Computed values

Calculations on Ti2NbTc in Fm-3m with r²SCAN (remark: the magnetic order is undecided) yield a maximum atomic magnetic moment μ<sub>max</sub> of 0.56 μ_B, a μ_0M_s of 0.29 T, an absolute value of the spin polarization at E<sub>F</sub> of 22 % and a ferromagnetic stabilization energy relative to the lowest competing magnetic order of 2 meV per magnetic atom.

With r²SCAN+rVV10, we obtain for TiMnAuP in P4/nmm (remark: the magnetic order is undecided) a maximum atomic magnetic moment μ<sub>max</sub> of 4.20 μ_B, a μ_0M_s of 0.15 T, an absolute value of the spin polarization at E<sub>F</sub> of 37 % and a ferromagnetic stabilization energy relative to the lowest competing magnetic order of -4 meV per magnetic atom.

With r²SCAN+U, we obtain for the strontium cobalt oxide Sr<sub>3</sub>Co<sub>2</sub>O<sub>6</sub> in Ccce a maximum atomic magnetic moment μ<sub>max</sub> of 2.75 μ_B, a μ_0M_s of 0.00 T and a ferromagnetic stabilization energy relative to the lowest competing magnetic order of -178 meV per magnetic atom. Experiment gives Sr3Co2O6 (R-3c) a saturation moment per atom of 0.4091 μB (powder, in a saturating field, SQUID magnetometry).

With r²SCAN, we obtain for the scandium iron silicide ScFe<sub>2</sub>Si<sub>2</sub> in I4/mmm a maximum atomic magnetic moment μ<sub>max</sub> of 2.50 μ_B, a μ_0M_s of 0.79 T, an absolute value of the spin polarization at E<sub>F</sub> of 7 % and a ferromagnetic stabilization energy relative to the lowest competing magnetic order of 22.7 meV per magnetic atom.